First-principles data

We ran PBE+D3(BJ) on AlB5N4P2 in P3m1 and found that its density of states N(E) averaged over approximately E_F ± 0.4 eV is 0.150 states/eV per atom. When TiMoN in C2/c is calculated with PW91, the density of states N(E) averaged over approximately E_F ± 0.4 eV is 0.583 states/eV per atom. We ran r2SCAN on rhombohedral Hg2SSe in R-3m, #166 (in the unit cell of Cd2SSe) and found that its density of states N(E) averaged over approximately E_F ± 0.2 eV is 0.434 states/eV per atom and its average band velocity magnitude at E_F is 5.179 10⁵ m/s. We ran PBE on Heusler InMnNi2 (under biaxial strain of -1.6% in the (001) plane) and found that its density of states N(E) averaged over approximately E_F ± 0.2 eV is 0.704 states/eV per atom, its average band velocity magnitude at E_F is 4.405 10⁵ m/s, its spin polarisation of the electronic states near the Fermi level is -35.97 %, its maximum local spin moment is 3.460 Bohr magnetons, its strain energy E_s is 0.975 meV/atom and its avg. in-plane stress (+ = tension) is -0.584 GPa. Measurements on unstrained InMnNi2 (Fm-3m) find an ordered moment of 3.7 μB (for Mn, 15 K, XMCD). When a two-dimensional crystal of IrO2 (in-plane strain: +0.5%, biaxial) is calculated with vdW-DF (remark: without LO-TO splitting), the maximum zone-center phonon frequency (no LO-TO splitting) is 498 cm⁻¹. We ran PET-OMAD-S (machine-learned potential) on orthorhombic WZrO4F2 in Pmmm, #47 and found that its V/N is 15.8 Å³/atom. When Ta2NbWSe8 in P2/m is calculated with PBE, the E_f is -0.49 eV atom⁻¹. We ran rev-vdW-DF2 on trigonal HfSTe in P3m1, #156 and found that its density of states N(E) averaged over approximately E_F ± 0.2 eV is 0.296 states/eV per atom. When AlBNP in P3m1 is calculated with LDA, the calculated electronic band gap is 0.00 eV. When Ge5C3 in P-43m is calculated with GFN1-xTB (tight binding) (remark: without LO-TO splitting), the maximum zone-center phonon frequency (no LO-TO splitting) is 512 cm⁻¹. When rhombohedral GaAlF6 in R-3, #148 (under biaxial strain of +0.75% in the (0001) plane) is calculated with HSE06@PBE, the calculated lowest direct band-gap energy E_dir is 8.033 eV. We ran PBE on CsCl-type RuSi (sheared by +2.4% between the [001] and [110] axes) and found that its min. optical phonon freq. at Γ (imag. as negative) is 191.4 cm⁻¹. When rhombohedral Mn3Mg2LiO8 in R3m, #160 (under biaxial strain of -1.2% in the (0001) plane) is calculated with PBEsol, the net spin moment is 0.57 μB/atom. When rhombohedral B2NP in R3m, #160 is calculated with LDA, the V/N is 8.5 Å³/atom. When orthorhombic Bi4O4TeSe in Cmmm, #65 (uniaxially strained by +2% along [010]) is calculated with r2SCAN, the strain energy E_s is 2.069 meV/atom and the uniaxial stress (tension positive) is 1.880 GPa. We ran GW (G₀W₀@PBEsol) on trigonal Zn3S2Se in P3m1, #156 and found that its calculated electronic band gap is 2.30 eV. When Ti3Si3N8 in Pm is calculated with revTPSS, the calculated electronic band gap is 1.81 eV. We ran SevenNet-0 (machine-learned potential) on SnGe8Si in Cm and found that its B_0 is 46 GPa. We ran PBE on trigonal TiAl2LaO6 in P3m1, #156 and found that its density of states N(E) averaged over approximately E_F ± 0.2 eV is 0.226 states/eV per atom. We ran PW91 on tetragonal SnHfPb2O6 in P4/mmm, #123 and found that its electron band mass is 0.29 m_0. We ran PBE+D3(BJ)-ATM on cristobalite-type BPO4 in I-4, #82 and found that its min. optical phonon freq. at Γ (imag. as negative) is 231.0 cm⁻¹. When monoclinic Zr3Ge2SiN8 in Pm, #6 is calculated with PBEsol, the V/N is 14.2 Å³/atom. When monoclinic Co2RhRu in P2/m, #10 is calculated with MACE-MPA-0 (machine-learned potential), the min. optical phonon freq. at Γ (imag. as negative) is -78.11 cm⁻¹. We ran BLYP on rhombohedral CuCoSi4 in R-3m, #166 (under biaxial strain of +1.5% in the (0001) plane) and found that its density of states N(E) averaged over approximately E_F ± 0.2 eV is 0.321 states/eV per atom, its strain energy E_s is 4.023 meV/atom and its avg. in-plane stress (+ = tension) is 2.796 GPa.